DFT results

Formula & Symmetry & System & Theory & Remark & Result & expt. \\
\hline
TaVGa2 & Amm2 & +0.8% biaxial strain in the (001) plane & rev-vdW-DF2 & - & density of states within about 0.2 eV of the Fermi level 0.360 states/eV per atom; mean Fermi velocity 3.308 10⁵ m/s & - \\
GaMgNiRu & No. 216 & - & DFT-PBEsol & - & density of states within about 0.2 eV of the Fermi level 0.409 states/eV per atom; mean Fermi velocity 5.431 10⁵ m/s; shear modulus (Hill average) 79.12 GPa; Young's modulus (Hill average) 203.9 GPa; elastic constant C11 235.9 GPa; elastic constant C12 122.8 GPa & - \\
Mn2FeB2 & Cmmm & - & r²SCAN+rVV10 & - & density of states within about 0.2 eV of the Fermi level 0.396 states/eV per atom; spin polarisation near the Fermi level 1.93 %; largest spin moment on one atom 2.608 μB & - \\
C54 Ge₂Ti & No. 70 & uniaxial strain ε = -0.5% along [001] & WC & - & density of states within about 0.2 eV of the Fermi level 0.363 states/eV per atom & - \\
Cu₄Ti₃ & No. 139 & uniaxial strain ε = +1% along [001] & AM05 & doubtful: the run may have ended in a false, metastable or unconverged electronic or spin state & density of states within about 0.2 eV of the Fermi level 0.612 states/eV per atom; largest spin moment on one atom 0.001 μB & unstrained Cu4Ti3 (I4/mmm): ordered moment 0.17 μB (single crystal, for Ti, 5 K, single-crystal neutron diffraction) \\
AgCu₂ & No. 194 & - & DFT-PBEsol & - & density of states within about 0.2 eV of the Fermi level 0.291 states/eV per atom; Drude plasma energy (mean over directions) 8.452 eV; Drude plasma energy (in the basal plane) 8.493 eV; Drude plasma energy (along c) 8.368 eV; resistivity times mean free path, ρλ (mean over directions) 7.794 10⁻¹⁶ Ω m²; resistivity times mean free path, ρλ (in the basal plane) 7.553 10⁻¹⁶ Ω m² & - \\
GeHfRu₄Zn₂ & No. 123 & - & DFT-HSE06 & - & density of states within about 0.2 eV of the Fermi level 0.647 states/eV per atom & - \\
Se₄Ta & No. 124 & - & DFT-r2SCAN & doubtful & density of states within about 0.2 eV of the Fermi level 0.268 states/eV per atom & - \\
TiTa3C2P2 & P3m1 & - & r²SCAN+SOC & - & density of states within about 0.2 eV of the Fermi level 0.256 states/eV per atom & - \\
Ca4CoCuAg2N2 & I4/mmm & - & DFT-r2SCAN & - & density of states within about 0.2 eV of the Fermi level 0.403 states/eV per atom; spin polarisation near the Fermi level -21.99 %; largest spin moment on one atom 1.608 μB & - \\
AgCo₂Ru & No. 156 & under 6 GPa pressure & optB86b-vdW & - & density of states within about 0.2 eV of the Fermi level 0.928 states/eV per atom; mean Fermi velocity 3.215 10⁵ m/s; spin polarisation near the Fermi level -3.64 %; largest spin moment on one atom 1.642 μB & - \\
CNbRuZr & No. 186 & - & DFT-HSE06 & - & density of states within about 0.2 eV of the Fermi level 0.383 states/eV per atom & - \\
Co₃Zn & No. 187 & - & optB86b-vdW & - & density of states within about 0.2 eV of the Fermi level 1.027 states/eV per atom; mean Fermi velocity 2.545 10⁵ m/s; spin polarisation near the Fermi level -55.46 %; largest spin moment on one atom 1.532 μB & - \\
BaMn2Sn2 & I4/mmm & - & SCAN+rVV10 & - & density of states within about 0.2 eV of the Fermi level 0.236 states/eV per atom; largest spin moment on one atom 4.074 μB & - \\
GaHfS & No. 129 & - & DFT-r2SCAN & - & density of states within about 0.2 eV of the Fermi level 0.347 states/eV per atom; Drude plasma energy (mean over directions) 4.891 eV; Drude plasma energy (in the basal plane) 5.915 eV; Drude plasma energy (along c) 1.341 eV; resistivity times mean free path, ρλ (mean over directions) 16.70 10⁻¹⁶ Ω m²; resistivity times mean free path, ρλ (in the basal plane) 11.90 10⁻¹⁶ Ω m² & - \\
CZr₂ & No. 166 & - & DFT-r2SCAN & - & density of states within about 0.2 eV of the Fermi level 0.557 states/eV per atom; mean Fermi velocity 3.910 10⁵ m/s; Drude plasma energy (mean over directions) 3.923 eV; Drude plasma energy (in the basal plane) 4.319 eV; Drude plasma energy (along c) 2.975 eV; resistivity times mean free path, ρλ (mean over directions) 14.95 10⁻¹⁶ Ω m² & - \\
Cr₃FeW₂ & No. 38 & - & r²SCAN+rVV10 & - & density of states within about 0.2 eV of the Fermi level 0.716 states/eV per atom; spin polarisation near the Fermi level 28.76 %; largest spin moment on one atom 2.366 μB & - \\
ScHfO2 & P63/mmc & on the lattice of ScHfN2 & DFT-HSE06 & - & density of states within about 0.2 eV of the Fermi level 0.351 states/eV per atom & - \\
AsBaGeRh₂ & No. 107 & +3% biaxial strain parallel to (001) & DFT (LDA) & - & density of states within about 0.2 eV of the Fermi level 0.640 states/eV per atom & - \\
Pt2Mo-type VNi2 & Immm & - & PBEsol+SOC & - & density of states within about 0.2 eV of the Fermi level 0.853 states/eV per atom & - \\
Mo6B3C & Amm2 & -1% biaxial strain in the (001) plane & DFT-PBEsol & - & density of states within about 0.2 eV of the Fermi level 0.499 states/eV per atom; energy relative to the unstrained cell 2.839 meV/atom; mean in-plane stress, positive in tension -4.080 GPa & - \\
CGaHfTa & No. 164 & +1% biaxial strain parallel to (112̄0) & OFR2 & - & density of states within about 0.2 eV of the Fermi level 0.290 states/eV per atom & - \\
NiAs-type IrSn & P63/mmc & at 6 GPa & r²SCAN+SOC & - & density of states within about 0.2 eV of the Fermi level 0.405 states/eV per atom; mean Fermi velocity 7.327 10⁵ m/s & - \\
Au₂Hf & No. 139 & - & BEEF-vdW & - & density of states within about 0.2 eV of the Fermi level 0.556 states/eV per atom; mean Fermi velocity 2.914 10⁵ m/s & - \\